Simulation summary

LDA run on NbMo2 (space group I4/mmm) finished: electronic density of states near the Fermi level (within about 0.2 eV) = 0.509 states/eV per atom, average Fermi velocity = 7.620 10⁵ m/s, Hill shear modulus = 106.3 GPa, Hill-averaged Young's modulus = 280.9 GPa, elastic stiffness c11 = 459.0 GPa, elastic stiffness c12 = 164.9 GPa
PBEsol+SOC run on In (space group I4/mmm) finished: electronic density of states near the Fermi level (within about 0.2 eV) = 0.434 states/eV per atom, average Fermi velocity = 15.04 10⁵ m/s
revPBE run on HfNbSi (space group P3m1) finished: electronic density of states near the Fermi level (within about 0.2 eV) = 0.611 states/eV per atom, average Fermi velocity = 4.498 10⁵ m/s
optB88-vdW run on TiMoN (space group I41md), lattice fixed to that of WMoN finished: electronic density of states near the Fermi level (within about 0.2 eV) = 0.748 states/eV per atom
LDA run on MgAgSb (space group F-43m) finished: electronic density of states near the Fermi level (within about 0.2 eV) = 0.158 states/eV per atom, average Fermi velocity = 7.300 10⁵ m/s
GGA-PBEsol run on rock-salt HfN (space group Fm-3m), +3% uniaxial strain along [001], other dimensions held finished: electronic density of states near the Fermi level (within about 0.2 eV) = 0.313 states/eV per atom, average Fermi velocity = 10.53 10⁵ m/s, unscreened plasma energy averaged over polarisation directions = 9.101 eV, in-plane Drude plasma frequency = 9.211 eV, intraband plasma frequency ωp (E ∥ c) = 8.878 eV, product of resistivity and electron mean free path, averaged over directions = 6.656 10⁻¹⁶ Ω m²; vs experiment: HfN (Fm-3m): plasma energy = 8.09 eV (film, 295 K, Drude-Lorentz fit to published optical spectra), plasma energy = 8.01 eV (film, 295 K, Drude-Lorentz fit to published optical spectra)
RPBE run on WHfN2 (space group P-6m2) finished: electronic density of states near the Fermi level (within about 0.2 eV) = 0.144 states/eV per atom
GGA-PBE run on rocksalt ZrC, [110] axis strained uniaxially by +1.5% finished: electronic density of states near the Fermi level (within about 0.2 eV) = 0.152 states/eV per atom, average Fermi velocity = 5.436 10⁵ m/s, unscreened plasma energy averaged over polarisation directions = 3.154 eV, product of resistivity and electron mean free path, averaged over directions = 32.01 10⁻¹⁶ Ω m², strain energy Es = 3.468 meV/atom, σ_uniaxial (tensile > 0) = 5.570 GPa
r²SCAN run on AlIn2N2P (space group I-4m2) finished: electronic density of states near the Fermi level (within about 0.2 eV) = 0.062 states/eV per atom
GGA-PBEsol run on B2 NiZn, lattice fixed to that of NiAl finished: electronic density of states near the Fermi level (within about 0.2 eV) = 0.586 states/eV per atom, average Fermi velocity = 4.473 10⁵ m/s, largest atomic spin magnetic moment = 0.000 Bohr magnetons
rVV10 run on HfTiN2 (space group R3m) finished: electronic density of states near the Fermi level (within about 0.2 eV) = 0.405 states/eV per atom, average Fermi velocity = 4.472 10⁵ m/s
GGA-PBEsol run on Hf3MoN4 (space group P-6m2) finished: electronic density of states near the Fermi level (within about 0.2 eV) = 0.523 states/eV per atom
TPSS run on TaMo3 (space group Pm-3m) finished: electronic density of states near the Fermi level (within about 0.2 eV) = 1.539 states/eV per atom, average Fermi velocity = 3.329 10⁵ m/s
vdW-DF-cx run on NiCu3 (space group Pm-3m), lattice fixed to that of PtCu3 (remark: doubtful) finished: electronic density of states near the Fermi level (within about 0.2 eV) = 0.590 states/eV per atom, average Fermi velocity = 3.935 10⁵ m/s
PBEsol+SOC run on RuCu (space group P-6m2) finished: electronic density of states near the Fermi level (within about 0.2 eV) = 1.205 states/eV per atom, average Fermi velocity = 3.580 10⁵ m/s
r²SCAN run on D022 NbGa3, +0.75% (001) biaxial strain finished: electronic density of states near the Fermi level (within about 0.2 eV) = 0.139 states/eV per atom, unscreened plasma energy averaged over polarisation directions = 2.107 eV, in-plane Drude plasma frequency = 2.078 eV, intraband plasma frequency ωp (E ∥ c) = 2.165 eV, product of resistivity and electron mean free path, averaged over directions = 52.73 10⁻¹⁶ Ω m², ρλ figure of merit for basal-plane transport = 58.52 10⁻¹⁶ Ω m²
LDA run on TiNbC2 (space group R-3m), on the lattice of TiCrC2 finished: electronic density of states near the Fermi level (within about 0.2 eV) = 0.279 states/eV per atom, average Fermi velocity = 6.708 10⁵ m/s
LDA (VWN) run on alpha-Sn (space group Fd-3m), +4.5% equibiaxial strain in (001), other strain components zero finished: electronic density of states near the Fermi level (within about 0.2 eV) = 0.148 states/eV per atom
optB88-vdW run on AlB2 (space group P6/mmm) finished: electronic density of states near the Fermi level (within about 0.2 eV) = 0.126 states/eV per atom
LDA run on LuNiBC (space group P4/nmm) finished: electronic density of states near the Fermi level (within about 0.2 eV) = 0.197 states/eV per atom
GGA-PBE run on Ru3Mo (space group Pm-3m) finished: electronic density of states near the Fermi level (within about 0.2 eV) = 0.911 states/eV per atom
GGA-PBEsol run on CsCl-type RhAl finished: electronic density of states near the Fermi level (within about 0.2 eV) = 0.259 states/eV per atom, average Fermi velocity = 5.251 10⁵ m/s, unscreened plasma energy averaged over polarisation directions = 4.923 eV, product of resistivity and electron mean free path, averaged over directions = 16.99 10⁻¹⁶ Ω m²
LDA run on TiMo3 (space group P4/mmm) finished: electronic density of states near the Fermi level (within about 0.2 eV) = 0.655 states/eV per atom, average Fermi velocity = 6.171 10⁵ m/s
GGA-PBEsol run on HfMoSi (space group P3m1) finished: electronic density of states near the Fermi level (within about 0.2 eV) = 0.521 states/eV per atom, average Fermi velocity = 4.200 10⁵ m/s, Hill shear modulus = 44.57 GPa, Hill-averaged Young's modulus = 122.1 GPa, elastic stiffness c11 = 213.9 GPa, elastic stiffness c12 = 101.3 GPa
r²SCAN run on antifluorite Ir2P finished: electronic density of states near the Fermi level (within about 0.2 eV) = 0.266 states/eV per atom, average Fermi velocity = 11.02 10⁵ m/s
WC run on Nb2C (space group P-3m1), P = 6 GPa finished: electronic density of states near the Fermi level (within about 0.2 eV) = 0.482 states/eV per atom, average Fermi velocity = 3.132 10⁵ m/s
GGA-PBEsol run on MgCu2 (space group P6/mmm), lattice fixed to that of LaCu2 finished: electronic density of states near the Fermi level (within about 0.2 eV) = 0.363 states/eV per atom, average Fermi velocity = 9.320 10⁵ m/s, Hill shear modulus = 8.28 GPa, Hill-averaged Young's modulus = 20.65 GPa, elastic stiffness c11 = 51.86 GPa, elastic stiffness c12 = 31.59 GPa; vs experiment: unstrained MgCu2 (Fd-3m): shear modulus = 36 GPa (Voigt average from measured stiffnesses)
LDA run on PbTiSe3 (space group P4mm) finished: electronic density of states near the Fermi level (within about 0.2 eV) = 0.137 states/eV per atom
GGA-PBEsol run on hcp Y, P = 2 GPa finished: electronic density of states near the Fermi level (within about 0.2 eV) = 1.904 states/eV per atom, average Fermi velocity = 2.608 10⁵ m/s, Hill shear modulus = 26.86 GPa, Hill-averaged Young's modulus = 67.76 GPa, elastic stiffness c11 = 80.56 GPa, elastic stiffness c12 = 26.83 GPa; vs experiment: Y (P63/mmc) at ambient pressure: Young's modulus = 66.3 GPa (derived from other measured elastic data), C11 = 77.9 GPa, C12 = 28.5 GPa (single crystal, 300 K); Y (hcp, P63/mmc) at ambient pressure: shear modulus = 25.8 GPa
GGA-PBEsol run on body-centered cubic K, P = 4 GPa finished: electronic density of states near the Fermi level (within about 0.2 eV) = 0.688 states/eV per atom, average Fermi velocity = 7.631 10⁵ m/s, Hill shear modulus = 2.92 GPa, Hill-averaged Young's modulus = 8.25 GPa, elastic stiffness c11 = 17.44 GPa, elastic stiffness c12 = 15.39 GPa; vs experiment: K (Im-3m) at ambient pressure: Young's modulus = 3.4 GPa, C12 = 3.15 GPa (single crystal); K (bcc, Im-3m) at ambient pressure: shear modulus = 1.3 GPa; K (cubic, Im-3m) at ambient pressure: C11 = 3.7 GPa (single crystal, 295 K)
GGA-PBEsol run on ZrTe (space group P-6m2), +2.4% uniaxial strain along [0001], other dimensions held (remark: doubtful) finished: electronic density of states near the Fermi level (within about 0.2 eV) = 0.139 states/eV per atom
GGA-PBEsol run on AlBNSb (space group R3m), on the lattice of AlBNAs finished: electronic density of states near the Fermi level (within about 0.2 eV) = 0.146 states/eV per atom, average Fermi velocity = 6.723 10⁵ m/s